Li2La6As7 (R-3) by r²SCAN → energy of formation -1.5 eV/atom
NaAuCO3 (P63/mcm) by DD-r2SCANH with spin-orbit coupling → calculated band gap 4.2 eV
YWC2 (Pnma), (101) facet by r²SCAN → surface energy 1.9 J/m2
LiMgFeF6 (Cmm2), element: Li by r2SCAN+U → energy above rivals once emptied of Li 82 meV per atom
MnIn2GaO6 (R3m), double counting: following, kelvin: 600 by PBEsol+DMFT at 600 K → magnetic ions' share of the states at the poorer edge of that gap 61 %
Ti5As6 (C2/m) by r²SCAN → volume 18 Å³/atom
Mn9O8F2 (P2) by r2SCAN+U → density 4.04 g/cm³, energy above competing phases 92 meV/atom
CuCr2Se3Br (Ima2) by r²SCAN → energy of formation -0.8 eV/atom
Tm5CuTl2 (I4/mcm) by r²SCAN → density 10.68 g/cm³, energy above competing phases 41 meV/atom, states at Fermi level 0.85 per eV per atom
NbIBr3 (Immm) by HSE06 → calculated least direct gap 1.81 eV
Zr2PbB2 (P-6m2) by r²SCAN → net moment 0.0 μB/atom
MnNiAs (P63mc) by r²SCAN → energy of formation -0.4 eV/atom
RbAuTe (P63/mmc) by r2SCAN+rVV10 → density 6.89 g/cm³, energy above competing phases 5 meV/atom, cohesive energy 3.10 eV/atom, states at Fermi level 0.02 per eV per atom
Pb2O3 (R-3) by HSE06 → calculated least direct gap 3.07 eV
FeV2Se4 (I41md), transition: Curie by r2SCAN linear response → Curie-Weiss temperature by linear response -395 K, magnon bandwidth by linear response 171 meV
RbBiO3 (P3) by r²SCAN → energy of formation -1.2 eV/atom
BeAlON (P-3m1) by r²SCAN → calculated least direct gap 5.69 eV
defect chalcopyrite HgGa2S4 (I-4) by an optimally tuned hybrid (PBE-based) → tuned share of exact exchange at short range 26.1 %, spread of the Wannier function that it's tuned on 2.32 Å²
V2O(PO4) (I41/amd) by r2SCAN+rVV10 → largest atomic moment 1.90 μB, magnetisation 0.65 T, size of the spin polarisation at Fermi level 100 %, lead of parallel spins over the best other order 4 meV per magnetic atom; vs experiment: V2O(PO4) (C2/c): ordered moment 1.2 μB (single crystal, for V, 4 K, single-crystal neutron diffraction); VP0.5O2.5 (alloy, C2/c): saturation moment per atom 0.0675 μB (2 K, magnetisation)
CaSiF6 (R-3) by r2SCAN0 → volume 13 Å³/atom
NiO(OH) (P21) by r2SCAN+U → density 4.57 g/cm³, energy above competing phases 36 meV/atom, states at Fermi level 0.03 per eV per atom; vs experiment: NiO(OH) (β): density 4.62 g/cm³ (powder, X-ray diffraction)
Cs2BiClF4 (Amm2) by r²SCAN → energy of formation -2.6 eV/atom
half-Heusler LiMgBi (F-43m) by r2SCAN with spin-orbit coupling → split-off energy of the valence edge in r2SCAN 2.081 eV, spin splitting at the valence edge in r2SCAN 0.000 meV, spin splitting at the conduction edge in r2SCAN 0.000 meV, Rashba coefficient of the conduction edge in r2SCAN 0.00 eV Å, valley splitting of the valence edge in r2SCAN 0.000 meV
CrRuF6 (R-3) by r2SCAN+U → density 4.65 g/cm³